Crystal, Space group, System, experiment, Theory, Result
KAg2Cl3, Immm, -, -, "a learned potential, Reuss's bound at 300 K, on a structure that the potential relaxed and DFT didn't", "K_R (300 K, MLIP) 22.0 GPa"
Mn₆ZrSi₆, P6/mmm, "double counting: fixed, bands: pbesol, kelvin: 600", -, "PBEsol+DMFT at 600 K with a fixed double counting, paramagnetic", charge gap of the paramagnetic DMFT solution 0.0 eV; m*/m_DFT from DMFT 3.12; Sommerfeld coefficient γ per formula unit from DMFT 154.2 mJ/(mol K²); largest persistent on-site moment along one axis in the paramagnetic DMFT solution 1.37 μB; maximum DMFT instantaneous local moment √⟨m_z²⟩ 2.31 μB
IrSc₂O₆, P321, -, -, DFT-HSE06, V/N 11.6 Å3/atom
KLiF2, C2/c, -, -, DFT-r2SCAN, rigidity modulus 16 GPa; Young's modulus E 43 GPa
V₅Si₃B, P6₃/mcm, -, -, derived from r2SCAN and from the RPA on formation and cohesion (on r2SCAN's orbitals), absolute deviation of the functional's formation energy E_f from the RPA value 0.074 eV atom⁻¹
MgSO₄·H₂O, C2/c, -, volume = 9.88 Å³/atom (diffraction), the RPA on the volume (on r2SCAN's orbitals), volume in the random-phase approximation 9.87 Å3/atom
IrLa₂Ge₃(202̄1) surface, P6/mmm, -, -, DFT-r2SCAN, E_surf 0.95 J/m2
Ag₂Ta(101̄0) surface, P6/mmm, -, -, DFT-r2SCAN, E_surf 1.83 J/m2